DFT results

- VReBr6 (space group No. 162): r2SCAN+U volume per atom 30.8 Å^3/atom
- AgHgGaSe3 (space group C2221): DFT (r2SCAN) volume per atom 26.0 Å^3/atom
- TiVRu2 (space group No. 225): DFT (PBEsol) formation enthalpy -0.47 eV per atom
- YFeGe2 (space group No. 11): DFT (r2SCAN) largest local moment 1.77 Bohr magnetons, J_s 0.00 T, absolute DOS spin polarization at E_F 0.0 %, E(lowest non-FM order) − E(FM) -68 meV per magnetic atom
- MgS2 (space group No. 58): DFT (r2SCAN) calculated density 2.52 g cm⁻³, energy of cohesion 3.61 eV per atom
- TiTa2MoP4 (space group No. 25): r2SCAN+rVV10 volume per atom 15.1 Å^3/atom
- BaTa2N4 (space group No. 63): hybrid DFT (HSE06) calculated smallest direct band-gap energy E_g,dir 1.34 eV
- Ba4Fe3ZrO12 (space group No. 204): r2SCAN+U net magnetic moment μ 0.60 μB per atom
- HgIn2S4 (space group No. 112): hybrid DFT (HSE06) calculated E_g 2.08 eV [observed: HgIn2S4 (spinel, Fd-3m): band gap 2.0 eV (300 K, direct, optical)]
- ScNi2Ge (space group Cmcm): DFT (r2SCAN) net magnetic moment μ 0.00 μB per atom
- TlBiO2I (space group No. 123): r2SCAN+rVV10 formation enthalpy -1.03 eV per atom
- UNSe (space group Cmce): DFT (r2SCAN) (remark: the crystal is unstable) −ΔE_rxn with H2O(s) 1.36 eV per molecule
- YOBr (space group No. 129): rev-vdW-DF2 calculated density 4.99 g cm⁻³, energy above the convex hull of competing phases -96 meV atom⁻¹
- LiAl2B6 (space group No. 191): DFT (PBE) calculated density 2.68 g cm⁻³, energy of cohesion 5.23 eV per atom, density of states at the Fermi level 0.16 per eV per atom
- Li2CaHfO4 (space group No. 12): DFT (PBEsol) volume per atom 11.4 Å^3/atom
- GeCl2 (space group No. 62): DFT (r2SCAN) volume per atom 27.1 Å^3/atom
- HoPt2Ge2 (space group No. 129): DFT (PBE) bulk modulus K 119 GPa
- Co2SbAs3 (space group No. 2): DFT (PBE) volume per atom 16.8 Å^3/atom
- URu3Si2 (space group No. 191): DFT (r2SCAN) largest local moment 2.20 Bohr magnetons, J_s 0.23 T, absolute DOS spin polarization at E_F 21 %, E(lowest non-FM order) − E(FM) 21 meV per magnetic atom
- Li2FeTiO4 (space group No. 8): r2SCAN+U volume per atom 9.2 Å^3/atom
- Ca2BeP2 (space group No. 72): r2SCAN+rVV10 formation enthalpy -1.16 eV per atom
- Pd2Ga (space group No. 139), compare: structure: PBEsol against the same structure PBEsol total energy minus that of the lower structure in the attempt's report 73 meV atom⁻¹
- CsBiHgTe3 (space group No. 63): r2SCAN+rVV10 net magnetic moment μ 0.00 μB per atom
- Zr9O (space group No. 2): DFT (r2SCAN) calculated density 6.51 g cm⁻³, energy of cohesion 5.97 eV per atom, density of states at the Fermi level 1.066 per eV per atom
- K2BaSrSb2 (space group P-6m2): a fit to the RPA's screening (on r2SCAN's bands) inverse screening length μ 1.12 Å⁻¹
- CsHgP (space group No. 194): r2SCAN+rVV10 volume per atom 31.8 Å^3/atom
- delafossite CuGaO2: hybrid DFT (HSE06) calculated E_g 2.45 eV [observed: band gap 2.55 eV (powder, optical absorption)]
- Mn2AsP (space group No. 59): DFT (r2SCAN) calculated density 5.64 g cm⁻³, energy above the convex hull of competing phases 10 meV atom⁻¹, energy of cohesion 3.67 eV per atom, density of states at the Fermi level 0.45 per eV per atom
- CaCo2Si5 (space group No. 99): DFT (r2SCAN) volume per atom 14.5 Å^3/atom
- GdLu5Al2C2 (space group P4/mmm): DFT (r2SCAN) formation enthalpy -0.54 eV per atom
- Li2MgCl4 (space group No. 74): DFT (r2SCAN) net magnetic moment μ 0.00 μB per atom
- MnV2O7 (space group No. 65): r2SCAN+U largest local moment 2.28 Bohr magnetons, J_s 0.00 T, E(lowest non-FM order) − E(FM) -61 meV per magnetic atom